First-principles data

Crystal, Space group, System, Functional, Remark, Result, expt.
wurtzite CdTe, P63mc, "Ge substituting for Te, 25% Ge", AK13, -, calculated largest energy gap near the Fermi level 0.590 eV; calculated HOMO-LUMO energy gap ΔEHL 0.000 eV, "CdTe (P63mc): band gap 1.47 eV (film, UV-Vis absorption)"
C2 K1 Rb1, Pnma, "(010) surface, film thickness 8.6 Å", LDA, -, VBM depth below vacuum 3.85 eV, -
C7 Ta6 W1, P-1, "neutral C vacancy (site 2 of 4), 42-site supercell", r²SCAN, -, DOS within ~0.4 eV of EF 0.322 states/eV per atom, -
Al3 In1 P4, Pmm2, -, r²SCAN, -, bulk modulus B0 85 GPa, -
Cl6 Ti1 V1, C2/m, "Ni incorporated on the vanadium sublattice, 1 in every 4 substituted", rVV10, -, total magnetization of the cell 1 Bohr magnetons; maximum local spin moment 2.079 Bohr magnetons, -
Sc3Pt2Al, Immm, "(100) surface, 7.1 Å film", vdW-DF3-opt1, doubtful: it includes the strain energy of another functional's geometry, surface energy γ 1.59 J/m², -
Al4N3P, P3m1, "(11-20) surface, 4.9 Å film", optB88-vdW, -, VBM depth below vacuum 5.34 eV, -
Co3 Ir2 Rh1, P3m1, "(11-20) surface, film thickness 7.9 Å", vdW-DF-C09, -, calculated E_gap 0.00 eV, -
Ge5 Si1, C2/m, "P incorporated on the Si sublattice, 1 in every 6 substituted", SCAN, -, calculated largest energy gap near the Fermi level 0.362 eV; calculated HOMO-LUMO energy gap ΔEHL 0.000 eV, -
Ga4AlN2As3, R3m, -, GGA-PBEsol, without LO-TO splitting, ω_max(Γ) 605 cm^-1, -
Ge2 Ta1, P3_212, -, r2SCAN+rVV10, -, DOS within ~0.4 eV of EF 0.301 states/eV per atom, -
Fe4 Mo1 Pt6 W1, I4/mmm, -, PBEsol+DMFT, -, maximum PM-phase persistent d-shell moment 2.669 Bohr magnetons; max. instantaneous d moment 2.862 Bohr magnetons, -